Simulation summary

| formula | symmetry | theory | volume [Å³ per atom] | expt. |
|---|---|---|---|---|
| Os4B5 | P-6m2 | DFT (r2SCAN) | 9.9 | - |
| L12 Fe3Ga | Pm-3m | DFT (r2SCAN) | 12.1 | volume 12.67 Å³/atom (diffraction) |
| SrPd5 | P6/mmm | DFT (r2SCAN) | 18.6 | volume 18.66 Å³/atom (diffraction) |
| BaAl2 | P6/mmm | DFT (PBE) | 31.5 | - |
| ordered Ba0.2Ca0.8Te | R-3m | r²SCAN+rVV10 | 34.0 | - |
| Sr2PdO3 | Immm | DFT (r2SCAN) | 15.1 | volume 15.10 Å³/atom (diffraction) |
| Gd2Sb | I4/mmm | r²SCAN+rVV10 | 28.8 | - |
| Cu2PS3 | C2/m | DFT (r2SCAN) | 18.3 | - |
| Li2Be3SiN4 | P-3m1 | DFT (r2SCAN) | 7.8 | - |
| pyrochlore Lu2Ti2O7 | - | DFT (r2SCAN) | 11.4 | - |
| Pd5GaP | P4/mmm | DFT (r2SCAN) | 14.8 | - |
| Na2ThTe3 | C2/c | r²SCAN+rVV10 | 32.5 | - |
| Ba2SiSe4 | P21/m | r²SCAN+rVV10 | 30.0 | - |
| LaRh2As2 | P4/nmm | r²SCAN+rVV10 | 18.4 | - |
| RbAc2Ag5Sn | P-6m2 | DFT (r2SCAN) | 30.1 | - |
| Pt2CuAl | Fm-3m | DFT (r2SCAN) | 13.8 | - |